Simulation summary

In<sub>3</sub>Al<sub>2</sub>N<sub>4</sub>Sb (No. 8) by r2SCAN meta-GGA (remark: without LO-TO splitting) → highest-frequency Γ mode without LO–TO splitting 665 cm⁻¹
LaPd<sub>2</sub>Ge<sub>2</sub> (No. 139) by DFT (PBE) (remark: without LO-TO splitting) → highest-frequency Γ mode without LO–TO splitting 215 cm⁻¹
In<sub>2</sub>AlP<sub>2</sub>Sb (No. 44) by r2SCAN meta-GGA (remark: without LO-TO splitting) → highest-frequency Γ mode without LO–TO splitting 373 cm⁻¹
Ca2BiNbO6 (I4/m) by MACE-MPA-0 (machine-learned potential) (remark: without LO-TO splitting) → highest-frequency Γ mode without LO–TO splitting 753 cm⁻¹
TiPtSi (No. 216) by PET-OMat-S+D3(BJ) (machine-learned potential) (remark: without LO-TO splitting) → highest-frequency Γ mode without LO–TO splitting 305 cm⁻¹
BiSbTe3, sheet by PBE+D3(BJ) (remark: without LO-TO splitting) → highest-frequency Γ mode without LO–TO splitting 172 cm⁻¹
InP, uniaxial strain ∥ [111]: -1% by Vashishta (force field) (remark: without LO-TO splitting) → highest-frequency Γ mode without LO–TO splitting 325 cm⁻¹; vs expt.: unstrained InP (zincblende, F-43m): highest zone-centre phonon 308.2 cm⁻¹ (4.2 K, quoted from earlier work)
SrSnO2 (P4mm) by DFT-LDA (remark: without LO-TO splitting) → highest-frequency Γ mode without LO–TO splitting 370 cm⁻¹